{"formula": "LaScAl₂O₆", "sg": "No. 121", "case": "at 1.5 GPa", "xc": "r2SCAN meta-GGA", "volume [Å³/atom]": 10.1}
{"formula": "Hg₂GeSe₄", "sg": "No. 5", "xc": "PET-OMAD-S (machine-learned potential)", "volume [Å³/atom]": 26.0, "experiment": "Hg2GeSe4 (I-4): volume 25.87 Å³/atom (150 K, diffraction)"}
{"formula": "wurtzite CdTe", "sg": "P63mc", "xc": "DFT (PBEsol)", "volume [Å³/atom]": 34.2, "experiment": "CdTe (F-43m): volume 34.01 Å³/atom (diffraction)"}
{"formula": "LiHS", "sg": "Ama2", "xc": "DFT (PBEsol)", "volume [Å³/atom]": 15.2, "experiment": "volume 15.90 Å³/atom (diffraction)"}
{"formula": "PbTiO₃ (lead titanate)", "sg": "No. 38", "xc": "PBEsol+U", "volume [Å³/atom]": 12.3, "experiment": "PbTiO3 (P4mm): volume 12.68 Å³/atom (298 K, diffraction)"}
{"formula": "beta-tin silicon", "sg": "No. 141", "case": "-1.2% uniaxial deformation along [110]", "xc": "DFT (PBEsol)", "volume [Å³/atom]": 14.9, "experiment": "unstrained Si (Fd-3m): volume 20.02 Å³/atom (298 K, diffraction)"}
{"formula": "ZrMoSe₂Te₂", "sg": "No. 6", "xc": "DFT-LDA", "volume [Å³/atom]": 23.5}
{"formula": "TiMoRuAu", "sg": "No. 216", "case": "at 2 GPa", "xc": "PET-OMat-S (machine-learned potential)", "volume [Å³/atom]": 15.8}
{"formula": "V₄CN₃", "sg": "No. 156", "case": "at 4.5 GPa", "xc": "r2SCAN meta-GGA", "volume [Å³/atom]": 10.6}
{"formula": "Au₂Sn₅", "sg": "No. 139", "case": "at 8 GPa", "xc": "DFT (PBE)", "volume [Å³/atom]": 22.3}
{"formula": "InLiO", "sg": "No. 123", "case": "+1.5% isotropic strain within the (110) plane", "xc": "DFT (PBEsol)", "volume [Å³/atom]": 13.4}
{"formula": "NbW₂Mo₃C₆", "sg": "No. 156", "case": "+3% uniaxial deformation along [112̄0]", "xc": "DFT (PBE)", "volume [Å³/atom]": 10.8}